Simulation summary

Experiment gives V2O5 (Pmmn) a = 3.545, b = 11.498, c = 4.345 Å (diffraction, on the paper's own axes) and a density of 3.357 g/cm³ (rhombic, 291 K). PBE+D3(BJ) gives α-V₂O₅ in Pmmn, no. 59 a cell parameter a of 3.551 Å, a unit-cell parameter b of 11.64 Å, a lattice parameter c of 4.356 Å, a density of 3.356 g/cm^3 and an avg. NN distance rNN of 1.702 Å.